- Co4Ni4IrCu3 (P-3m1): r2SCAN meta-GGA energy of formation 0.06 eV/atom
- CoGa5Hf (No. 123): r2SCAN meta-GGA energy of formation -0.34 eV/atom
- O12Pb3TiZr2 (No. 13): r²SCAN+rVV10 energy of formation -2.32 eV/atom
- ferroelectric LiNbO3 (No. 161): r2SCAN meta-GGA energy of formation -2.80 eV/atom; vs experiment: formation enthalpy -1342 kJ/mol (rhombohedral, powder, 298 K, oxide melt solution calorimetry with thermochemical cycle)
- Zr3Pt2C2 (R-3m): r2SCAN meta-GGA energy of formation -0.84 eV/atom
- KMoSe4Ta (No. 25): r²SCAN+rVV10 energy of formation -1.04 eV/atom
- N3Ni12Zn4 (No. 229): r2SCAN meta-GGA energy of formation -0.17 eV/atom
- Ag7Al7In2Te32Zn16 (No. 8), spin polarisation off: HSEsol energy of formation -0.49 eV/atom
- ilmenite-type MgO3Sn: r²SCAN+rVV10 energy of formation -2.38 eV/atom
- Ge3Ir2PtRb2 (No. 111): r2SCAN meta-GGA energy of formation -0.41 eV/atom
- Ru2O3 (R-3c): HSE06 hybrid DFT energy of formation -0.90 eV/atom
- ClNdO (No. 129): HSE06 hybrid DFT energy of formation -3.21 eV/atom; vs experiment: formation enthalpy -1005.8 kJ/mol (tetragonal, 298 K)